Computed values

CdCl2 (cadmium chloride), neutral Cl monovacancy (V_Cl) in a sheet, supercell size: 36 atoms
functional: LDA
remark: doubtful: a missing or small moment may come from starting with too little spin, or none
work function φ: 5.19 eV

intermetallic W3Ni in No. 221, (111)-oriented surface, 6.7 Å slab
functional: optB88-vdW
work function φ: 5.22 eV

face-centered cubic Pd, (111)-oriented surface, 11.2 Å slab
functional: PBE
remark: doubtful: it includes the strain energy of another functional's geometry
surface energy per unit area: 1.33 J/m^2
experiment: Pd (fcc, Fm-3m): mean surface energy = 2.1 J/m²

2H-AlN, (10-10)-oriented surface, 13.5 Å slab
functional: PET-OMAD-S (machine-learned potential)
surface energy per unit area: 2.26 J/m^2

Ti3CoPd2Ge3 in Amm2
functional: r²SCAN
density of states within about 0.2 eV of the Fermi energy: 0.702 states/eV per atom

B32 LiZn, (111)-oriented surface, 3.5 Å slab
functional: PET-OMAD-S (machine-learned potential)
surface energy per unit area: 0.61 J/m^2

Ba2SrTi3O9 (barium strontium titanium oxide) in No. 99, neutral O monovacancy (V_O) (site 3 of 6), supercell size: 30 atoms
functional: LDA
calculated width of the largest electronic gap close to EF: 1.879 eV
calculated E_gap (HOMO-LUMO): 0.000 eV

CoNiSi2 (cobalt nickel silicide), (010) thin film, thickness: approx. 12 Å, indexing: ordered cell, substitution: Ir for outermost Co
functional: r²SCAN
density of states within about 0.2 eV of the Fermi energy: 0.395 states/eV per atom

ordered SiAs0.5P0.5 in No. 8, 2D slab, 1 monolayer
functional: PET-OMat-S+D3(BJ) (machine-learned potential)
cleavage energy Ecl: 0.30 J/m^2

HfPdSi in Pnma, (001) surface, 7.6 Å film
functional: PET-MAD-S 1.6 (machine-learned potential)
surface energy per unit area: 2.54 J/m^2

chalcopyrite CdGeAs2 in I-42d
functional: r²SCAN+rVV10
calculated E_gap (HOMO-LUMO): 0.088 eV

NbAlMo in P3m1, (11-20) surface, 9.0 Å film
functional: r²SCAN+SOC
work function φ: 4.42 eV

Bi3SbTe6 in Cm, sheet, 3 layers
functional: PBEsol+D3
CBM effective mass: 0.08 m_0

B2 AlIr, Si-on-Al substitution (Si_Al), substituted fraction x = 1/16
functional: LAK
remark: doubtful: it includes the strain energy of another functional's geometry
ΔE_sub: 1.93 eV

BaPtZnGa in R3m, (11-20) surface, 4.4 Å film
functional: PET-MAD-S 1.6 (machine-learned potential)
surface energy per unit area: 0.75 J/m^2

ordered W0.5Mo0.5S1.5Se0.5 in No. 8, Fe-on-Mo substitution (Fe_Mo) (next to 5 S and 1 Se), substituted fraction x = 1/4
functional: r²SCAN+D3(BJ)
net μ_spin per cell: 2.001 μ_B
maximum atom-resolved spin moment: 2.380 μ_B

ordered Ga0.875Al0.125P0.25As0.75 in No. 146, neutral As monovacancy (V_As) (next to 1 Al and 3 Ga), 32-atom supercell, referenced to the pure elements
functional: PBEsol
formation energy E_f: 2.18 eV

3R-GaSe, 2D slab, 1 monolayer
functional: PBE0@PBE
calculated band-gap energy: 3.54 eV
experiment: GaSe (R3m): band gap = 3.5 eV (film, doped, 1 layer, 77 K, Scanning tunnelling spectroscopy)

ordered Mo0.25W0.75Se2, 2D slab
functional: LDA
ionization potential (IP): 5.41 eV

CuOScTe in No. 25, neutral Cu self-interstitial (Cu_i), 32-atom supercell, referenced to the pure elements
functional: PBE
formation energy E_f: 0.53 eV

InScTe3 (indium scandium telluride) in No. 8, 2D slab, 2 layers thick
functional: PBE+D3(BJ)
cleavage energy Ecl: 0.46 J/m^2

ordered Hf0.5Zr0.5Au2 in No. 12
functional: PBEsol
smallest interatomic separation: 2.864 Å

ordered Sn0.25Ge0.75 in No. 160
functional: r²SCAN+rVV10
remark: doubtful: it includes the strain energy of another functional's geometry
E_form: 0.05 eV per atom

Na3As-type Rb3Sb, (0001)-oriented surface, 16.7 Å slab
functional: revPBE+D3(BJ)
ionization potential (IP): 1.96 eV
experiment: Rb3Sb (P63/mmc): ionisation energy = 2.2 eV (film, effective photoemission threshold of photocathode)

BiSb3SeTe5 in Cm
functional: HSE06@PBE
calculated band-gap energy: 0.61 eV

Li2CuAuO2 (lithium copper gold oxide) in No. 69
functional: PBEsol
density ρ: 7.009 g cm⁻³
average distance from each atom to its closest neighbor: 1.914 Å
lattice constant a: 3.864 Å
unit cell dimension b: 11.93 Å
lattice constant c: 12.60 Å
average distance from Cu to its 2 nearest neighbors: 1.840 Å

C in R-3, (10-11) surface, 4.0 Å film, hydrogen-capped
functional: HSE06@PBE
ionization potential (IP): 5.34 eV

Al2TaNbO8 in Cm
functional: WC
remark: doubtful: it includes the strain energy of another functional's geometry
E_form: -2.71 eV per atom

ScTaO4 (scandium tantalum oxide) in No. 65, neutral Ta antisite on the Sc site (Ta_Sc), 24-atom supercell, referenced to the pure elements
functional: SevenNet-l3i5 (machine-learned potential)
formation energy E_f: 3.54 eV

NiAs-type NiTe in P63/mmc, Cu substituting for Ni, under +0.5% of biaxial strain in the (0001) plane, 1 in 16
functional: r²SCAN
ΔE_sub: 0.34 eV

MoV4Si3 (molybdenum vanadium silicide) in No. 140
functional: vdW-DF2
cell volume per atom: 14.3 Å³/atom

AsCd2Cl in No. 156, (11-20)-oriented surface, 4.4 Å slab
functional: r²SCAN+D3(BJ)
ionization potential (IP): 5.74 eV